Calculated properties

Task: estimate the HSE06 result for LaSSe₂Y (P2₁/m).
Answer: calculated E_g (direct) 2.46 eV

Q: What does HSE06 give for FO₅TaU (P2₁/c)?
A: The calculated E_g (direct) is 3.93 eV.

Q: What does HSE06 give for chalcopyrite AgInTe₂?
A: The calculated E_g (direct) is 0.99 eV.
Measurements on AgInTe2 (I-42d) find a smallest direct gap of 1.12 eV (300 K, absorption).

Q: What does HSE06 give for Al₂BaS₄ (Cccm)?
A: The calculated E_g (direct) is 4.82 eV.
When Al2BaS4 (cubic, Pa-3) is measured, the band gap is 4.1 eV.

Q: What does HSE06 give for rock-salt BrTl (Fm3̄m)?
A: The calculated E_g (direct) is 2.87 eV and the calculated band gap in the presence of spin-orbit coupling is 2.62 eV.
In experiments on BrTl (CsCl structure, Pm-3m), the band gap is 2.66 eV (4.2 K, indirect, X6+ to R6-). In experiments on BrTl (Pm-3m), the smallest direct gap is 3.05 eV (optical).

Task: estimate the HSE06 result for FHfN (Fdd2).
Answer: calculated E_g (direct) 4.53 eV

Q: What does HSE06 give for Ca4Mg4Fe3H22 (P-43m)?
A: The calculated E_g (direct) is 3.82 eV.

Q: What does r²SCAN+rVV10 give for AlGaMgTe₄ (I4̄)?
A: The calculated E_g (direct) is 1.38 eV.

Q: What does HSE06 give for delafossite AgLuO₂?
A: The calculated E_g (direct) is 4.34 eV.

Q: What does HSE06 give for AcCsMo₂O₈ (I4̄)?
A: The calculated E_g (direct) is 5.00 eV.

Task: estimate the HSE06 result for B3 BeS.
Answer: calculated E_g (direct) 6.80 eV

Task: estimate the HSE06 result for CaPb(BO3)2 (R-3).
Answer: calculated E_g (direct) 4.25 eV

Q: What does HSE06 give for Cl₃RbSn (Pnma)?
A: The calculated E_g (direct) is 4.12 eV.

Q: What does HSE06 give for Na₂P₂Sn (Pnma)?
A: The calculated E_g (direct) is 0.95 eV.

Task: estimate the HSE06 result for Sc4O4SeS (P2/m).
Answer: calculated E_g (direct) 3.35 eV

Task: estimate the HSE06+D3 result for MgO₃S (R3̄).
Answer: calculated E_g (direct) 6.55 eV, ρ 2.90 g/cm³ and energy above the convex hull of competing phases 179 meV per atom